First-principles data

## Nb5 Si3 (space group I4/mcm)
revPBE results
energy of formation: -0.7 eV per atom
expt.: formation enthalpy -486 kJ/mol (298 K)

## ferroelectric NaNO2
hybrid DFT (HSE06) results
highest phonon at Γ with LO-TO splitting: 1475 cm⁻¹

## tetragonal FeTe
r2SCAN+D3 results
remark: D3 may have made this false
spin moment of Fe: 3.07 μB
expt.: ordered moment 2 μB (for Fe, approximate, slightly off-stoichiometric)

## Gd1 H2 N1 O5 (space group P2_1)
rev-vdW-DF2 results
volume: 10 Å³ per atom
expt.: volume 10.11 Å³/atom (296 K, diffraction)

## Mo3 O8 Zn2 (space group P6_3mc)
PBE+D3 results
energy of formation: -1.8 eV per atom

## zinc-blende InP (space group F-43m)
revTPSS results
energy of formation: -0.2 eV per atom
expt.: formation enthalpy -88.7 kJ/mol (298 K)

## Na2O (space group Fm-3m)
DFT (PBEsol) results
calculated least direct gap: 1.94 eV

## B1 Be4 (space group P4/nmm)
PBE0 results
isotropic shear modulus: 157 GPa
isotropic Young's modulus: 344 GPa
isotropic Poisson's ratio: 0.0965
elastic constant C11: 391 GPa
elastic constant C12: -12.5 GPa
elastic constant C13: 54.1 GPa
expt.: shear modulus 135 GPa (ceramic, contains BeO and BeB2 impurities, some porosity), Poisson's ratio 0.094 (ceramic, 1.5% voids)

## K2 O3 Si1 (space group P2_1/c)
rev-vdW-DF2 results
volume: 17 Å³ per atom
expt.: volume 16.80 Å³/atom (diffraction)

## cristobalite-type BPO4 (space group I-4)
DFT (r2SCAN) results
static permittivity: 5

## pyrochlore Y2Ti2O7, on the r2SCAN structure
mBJ results
calculated band gap: 3.6 eV

## NaCl-type YS
DFT (r2SCAN) results
volume: 21 Å³ per atom
expt.: volume 20.65 Å³/atom (diffraction)